Calculated properties

We ran GFN1-xTB (tight binding) on InGa5PAs5 (space group Cm) (remark: without LO-TO splitting) and found that its highest zone-center phonon is 324 cm⁻¹.

When In5GaP6 (space group P3m1) (uniaxial [0001] strain of +1.5%) is calculated with GFN1-xTB (tight binding), the volume is 25.9 Å³ per atom.

We ran PBEsol on LaAlH6 (space group R-3m) (biaxially strained by +1% in the (0001) plane) and found that its lowest optical phonon at the zone centre (negative if imaginary) is -198.6 cm⁻¹.

We ran PBEsol on MnAuCoNi5 (space group Pmmm) and found that its volume is 11.5 Å³ per atom.

Experimentally, Li2O (Fm-3m) has a volume of 8.19 Å³/atom (diffraction). We ran r2SCAN on Li2O (space group Pn-3m) and found that its volume is 11.9 Å³ per atom.

When TiMoGe2 (space group P-6m2) (biaxially strained by +0.8% in the (0001) plane) is calculated with SevenNet-l3i5 (machine-learned potential), the energy relative to the unstrained cell is 0.890 meV/atom and the mean in-plane stress, positive in tension is 1.076 GPa.

When In3Ga2AlP6 (space group Cm) is calculated with r2SCAN, the electron effective mass is 0.14 electron masses.

We ran EAM (force field) on AgCuAl2 (space group R3m) and found that its bulk modulus is 110 GPa.

Experimentally, W2B (I4/mcm) has a formation enthalpy of -65.3 kJ/mol (tetragonal C16 CuAl2-type, 298 K). We ran SevenNet-l3i5 (machine-learned potential) on W2B (space group I4/mcm) and found that its formation energy is -0.30 eV per atom.

Measurements on Cu2Sb (P4/nmm) find a formation enthalpy of -11.7 kJ/mol (298 K). When Cu2Sb (space group P4/nmm) is calculated with PBEsol, the formation energy is 0.00 eV per atom.

We ran LDA (VWN) on MnZn4 (space group Im-3m) (uniaxial [001] strain of +2%) (remark: not the ground state) and found that its magnetic moment is 0.00 μB per atom.

When orthorhombic BaI2 (+4.5% equibiaxial strain in (001), other strain components zero) is calculated with MACE-MPA-0 (machine-learned potential), the energy relative to the unstrained cell is 16.94 meV/atom and the mean in-plane stress, positive in tension is 1.226 GPa.

When CuSb2GaTe5 (space group P3m1) is calculated with optB88-vdW, the density of states within about 0.2 eV of the Fermi level is 0.298 states/eV per atom.

We ran LDA on InNbO4 (space group Cmmm) (biaxially strained by +1% in the (001) plane) and found that its calculated band gap is 1.86 eV.

We ran PBE on WTeO6 (space group R-3) (+3% equibiaxial strain in (0001), other strain components zero) (remark: without LO-TO splitting) and found that its highest zone-center phonon is 920 cm⁻¹.

Measurements on InP (zinc-blende, F-43m) find a band gap of 1.29 eV. When InP (space group R-3m) is calculated with PBE0@PBE, the calculated band gap is 1.71 eV.